DFT (PBEsol) run on Ba2BiBr (C2/m) (remark: doubtful) finished: static dielectric constant = 17.7
DFT (PBEsol) run on CuPN2 (I-42d, #122) finished: static dielectric constant = 11.1
DFT (PBEsol) run on Cd2Mg3ZnTe6 (P1, #1) finished: static dielectric constant = 9.6
r2SCAN meta-GGA run on Ca4PbTe5 (I4/mmm, #139), at 2 GPa finished: static dielectric constant = 21.2
r2SCAN meta-GGA run on Cd3Se2Te (Imm2, #44) (remark: doubtful) finished: static dielectric constant = 10.5
r2SCAN meta-GGA run on Ra2LaSbO6 (R-3, #148), [11-20] axis strained uniaxially by +1.5% finished: static dielectric constant = 24.8
r2SCAN meta-GGA run on Ruddlesden-Popper Sr2TiO4 finished: static dielectric constant = 59.2 [experiment: static permittivity = 42 (polycrystal, microwave dielectric measurement)]
r2SCAN meta-GGA run on MgZnGeSiP4 (I-4, #82) finished: static dielectric constant = 11.1
DFT (PBEsol) run on NaLuO2 (P6_3/mmc, #194), at 4 GPa finished: static dielectric constant = 13.5
DFT (PBEsol) run on Na4H2O2BrCl (Pm, #6) finished: static dielectric constant = 7.3
r2SCAN meta-GGA run on BaSr3SbBr5 (Imm2, #44), ε_biax = -2.4% in the (010) plane finished: static dielectric constant = 8.1
r2SCAN meta-GGA run on Ag2B2SeTe3 (C2, #5), ε_biax = -1.5% in the (001) plane (remark: doubtful) finished: static dielectric constant = 11.4
r2SCAN meta-GGA run on SrPtO3 (P6_322, #182) finished: static dielectric constant = 9.2
r2SCAN meta-GGA run on AgSnGaF6 (P3, #143), ε_biax = +1.5% in the (0001) plane finished: static dielectric constant = 27.6
r2SCAN meta-GGA run on Ba4AsSbBr2 (P2/m, #10) (remark: doubtful) finished: static dielectric constant = 14.0
DFT (PBEsol) run on RaSrSTe (R3m, #160), [0001] axis strained uniaxially by +1% finished: static dielectric constant = 13.4
r2SCAN meta-GGA run on Li2InGaSe4 (I-4), at 4.5 GPa finished: static dielectric constant = 7.9
r2SCAN meta-GGA run on TiSi4C5 (I-4, #82), (001) in-plane biaxial strain of +3.6%, no out-of-plane cell relaxation finished: static dielectric constant = 13.5
DFT (PBEsol) run on orthorhombic CdP2, [010] axis strained uniaxially by -0.5% finished: static dielectric constant = 11.6
DFT (PBEsol) run on RbBa2TaO5 (Immm, #71) finished: static dielectric constant = 28.8
r2SCAN meta-GGA run on Ca2NI (P6_3/mmc, #194), ε_biax = +1% in the (10-10) plane finished: static dielectric constant = 14.1
r2SCAN+D4 run on pyrite-type SiO2 finished: static dielectric constant = 14.1 [experiment: SiO2 (amorphous, quartz glass): static permittivity = 3.8]
r2SCAN meta-GGA run on CdBi2HfO6 (R3, #146), lattice fixed to that of MgBi2HfO6 finished: static dielectric constant = 33.3
r2SCAN+D3(BJ) run on SrAgO2 (C2/m, #12) (remark: doubtful) finished: static dielectric constant = 17.8
DFT (PBEsol) run on BaGeP2 (I-42d) (remark: doubtful) finished: static dielectric constant = 19.2
r2SCAN meta-GGA run on LaGaIn2O6 (R-3, #148) finished: static dielectric constant = 14.1
r2SCAN meta-GGA run on ZnSnF6 (R-3) finished: static dielectric constant = 5.9
r2SCAN meta-GGA run on Rb2Cd2F4BrCl (I4mm, #107), at 2 GPa finished: static dielectric constant = 6.1
r2SCAN meta-GGA run on SrLuAgS3 (Cmcm, #63) finished: static dielectric constant = 18.5
DFT (PBEsol) run on Li7TaO6 (R3, #146), [0001] axis strained uniaxially by +2.4% finished: static dielectric constant = 13.8
r2SCAN meta-GGA run on RbCdYF6 (P312), on the lattice of RbCdBiF6 finished: static dielectric constant = 5.8
r2SCAN meta-GGA run on AuInSe2 (P1, #1) finished: static dielectric constant = 12.0